Computed values

Ag2BiSbF8 [I4/mmm] by WC => maximum phonon frequency at Γ (simulation cell) 403.2 cm⁻¹
Li2RaSiS4 [I-42m] by DFT (PBEsol) => elastic stiffness constant C13 29.60 GPa, elastic stiffness constant C33 60.34 GPa, elastic stiffness constant C44 18.27 GPa, Poisson's ratio (Voigt–Reuss–Hill average) 0.297, polycrystalline longitudinal sound velocity 4.400 km/s, shear sound speed (polycrystalline) 2.365 km/s
In6Ga2P3As5 [P1], neutral Ga_P center (next to 2 Ga and 2 In), 32-atom cell, from the pure elements by PET-OMat-S+D3(BJ) (machine-learned potential) => E_form 1.7 eV
Hf3TiZr4O4 [P3m1] by DFT (r2SCAN) => elastic stiffness constant C33 308.5 GPa, elastic stiffness constant C44 110.6 GPa, formation energy referenced to the P3m1 phases of HfZrO and TiZrO 5.237 meV/atom, Poisson's ratio (Voigt–Reuss–Hill average) 0.253, polycrystalline longitudinal sound velocity 5.917 km/s, shear sound speed (polycrystalline) 3.404 km/s
thortveitite-type In2Ge2O7 [C2/m], Mo substituting for In, 1 in 6 by CAM-B3LYP (remark: doubtful) => theoretical largest gap near E_F 4.485 eV; vs experiment: undoped In2Ge2O7 (C2/m): band gap 4.43 eV
Ge10SnSi3C2 [Cm] by PET-MAD-S 1.6 (machine-learned potential) => cell volume per atom 20 Å³ per atom
Th2S2SeH2, Ce substituting for Th in a sheet, 25% Ce by hybrid DFT (HSE06) (remark: doubtful) => VBM depth below vacuum 7.9 eV
MoRu6Al5 [Immm], Ag_Ru center (next to 7 Al and 1 Mo), 1 in 12 by DFT (r2SCAN) => electronic density of states near the Fermi level (within about 0.4 eV) 0.322 states/eV per atom
Bi2Te3-type indium(III) telluride [R-3m], Ca_In center, 1 in 14 by DFT (r2SCAN) (remark: doubtful: it includes the strain energy of another functional's geometry) => substitution energy E_sub -2.3 eV
Be2Zn3SSe4 [I-4m2], neutral Be_i center, 50-atom cell, from the pure elements by hybrid DFT (HSE06) => E_form 3.4 eV
Nb4GeC2Sb [P-6m2], (11-20)-oriented surface, 8.2 Å film by DFT (PBEsol) => surface energy per unit area 2.3 J/m²
CsPSSe2 [Immm], (1 1 0)-oriented surface, 17.0 Å film by DFT (LDA) => VBM depth below vacuum 4.9 eV
Ta4MoSSe9 [Cm] by HSE12 => electronic density of states near the Fermi level (within about 0.4 eV) 0.410 states/eV per atom
CsFeGaF6 [P312] by r2SCAN+rVV10 => magnetization M 0.4 μB per atom
CaMgCu [Pbcm], (1 0 0)-oriented surface, 11.4 Å film by DFT (LDA) (remark: doubtful) => electronic density of states near the Fermi level (within about 0.2 eV) 0.581 states/eV per atom
BaSr2Cu [R3m], Ca_Sr center (site 2 of 2), 1 in 14 by MACE-MPA-0 (machine-learned potential) => substitution energy E_sub 0.0 eV
Sc2IrCu [Fm-3m], W_Sc center, 1 in 16 by DFT (LDA) (remark: doubtful: it includes the strain energy of another functional's geometry) => substitution energy E_sub 2.4 eV
Cu2AlFeS4 [I-4] by PET-OMat-S (machine-learned potential) => E_f -0.6 eV atom⁻¹
TeSe3O [P1], Bi_Se center (site 4 of 6), 1 in 18 by r2SCAN+rVV10 => substitution energy E_sub 1.0 eV
Mg2Ta4Se3S5 [Pm] by PET-MAD-S 1.6+D3(BJ) (machine-learned potential) => cell volume per atom 19 Å³ per atom
B5P3AsSb [R3m] by GFN1-xTB (tight binding) => theoretical largest gap near E_F 1.004 eV, theoretical HOMO-LUMO energy gap ΔE_HL 1.004 eV
NbNiCuAl [F-43m], (1 1 0)-oriented surface, 6.3 Å film by r2SCAN+rVV10 => electronic density of states near the Fermi level (within about 0.2 eV) 0.619 states/eV per atom
CrPd4, (001)-oriented film, about 8 Å thick, with V for the outermost Cr by DFT (r2SCAN) => magnetization M 0.6 μB per atom
MgCu2SiSe4 [I-42m], (1 0 0)-oriented surface, 14.2 Å film by DFT (PBEsol) => VBM depth below vacuum 5.7 eV
SrIn8 [I4/mmm], neutral Sr_In center (next to 11 In and 1 Sr), 27-atom cell, In-rich by DFT (r2SCAN) => E_form 0.3 eV
ZnWSe4 [Pnc2] by DFT (LDA) => theoretical electronic band gap 0.0 eV
Ta3B2 [P4/mbm] by PET-OMat-S (machine-learned potential) => cell volume per atom 13 Å³ per atom
V3WCr [C2/m], (110) surface, 8.7 Å film by DFT (PBEsol) => E_vac − E_F 3.9 eV
NbRh3 [Pm-3m] by MS1 => cell volume per atom 14 Å³ per atom; vs experiment: volume 14.43 Å³/atom (diffraction)
Ba2ZnSn [P21/m], (0 1 0)-oriented surface, 14.4 Å film by r2SCAN+SOC (remark: doubtful: it includes the strain energy of another functional's geometry) => surface energy per unit area 0.6 J/m²
Sc6In2O [Fm-3m] by SevenNet-l3i5 (machine-learned potential) => cell volume per atom 20 Å³ per atom
CaZnSbH [P3m1], neutral Vac_Sb center, 36-atom cell by DFT (r2SCAN) => mean radial displacement of the defect's first coordination shell (positive outward) -0.891 angstrom, largest atomic shift in the host crystal 0.891 angstrom